Calculated properties

With DFT (r2SCAN), we obtain for cubic perovskite cesium germanium bromide a V/N of 33.8 Å³ per atom.

Calculations on SrAl2TiO6 (space group P4/mmm) (on the lattice of SrAl2HfO6) with hybrid DFT (HSE06) yield a theoretical band gap of 1.29 eV.

With DFT (PBEsol), we obtain for an atomically thin sheet of gold(I) bromide (+2% biaxial strain in its plane) an IP of 5.25 eV.

Calculations on VMoSi₄ (space group No. 65) with DFT (PBE) yield a mass per unit volume of 5.414 g/cm^3, a ⟨dNN⟩ of 2.582 Å, a length of lattice vector a of 4.506 Å, a unit-cell edge length b of 7.844 Å, a unit-cell parameter c of 4.499 Å and a mean bond length between the V site and its 10 nearest neighbours of 2.600 Å.

Calculations on Ba₂TiSnO₆ (space group No. 123) (-0.75% biaxial strain in the (001) plane) with DFT (PBEsol) yield a strain perpendicular to the (001) plane of 0.513 %.

With rigid-ion Morse (force field), we obtain for ordered Sn₀.₂₅Si₀.₇₅O₂ (space group No. 65) (Cmm2 order) a total energy with respect to the Cmmm-ordered phase of 0.000 meV per atom.

With CHGNet 0.3.0+D3(BJ) (machine-learned potential), we obtain for HfPtS₄ (space group No. 10) (-1.5% biaxial strain in the (100) plane) (remark: doubtful: it relaxed to a cell whose proportions differ from the given one's by over 8%) a ΔE vs. the undeformed cell of 2.530 meV per atom and a half-trace of the in-plane stress tensor (compression negative) of -1.555 GPa.

Calculations on BaCoSO (space group Cmcm) (-1% biaxial strain in the (100) plane) with WC yield a theoretical band gap of 0.00 eV. Experimentally, unstrained BaCoSO (Cmcm) has a band gap of 1.3 eV (single crystal, 295 K, optical conductivity from reflectance).

With RPBE, we obtain for cubic Rb3Bi (space group Fm-3m) (-1.6% uniaxial strain along [110]) a V/N of 50.8 Å³ per atom.

Calculations on MgPb₂S₂Se (space group No. 44) with DFT (PBEsol) (remark: doubtful) yield a reciprocal of the direction-averaged inverse hole effective mass of 0.262 mₑ.

With SevenNet-0 (machine-learned potential), we obtain for HfZr2TiO8 (space group Pmm2) a formation energy from the elements of -3.25 eV atom⁻¹.

With rev-vdW-DF2, we obtain for Cu₂PbSnS₅ (space group No. 156) (at 1 GPa) a DOS within ~0.2 eV of EF of 0.680 states/eV per atom.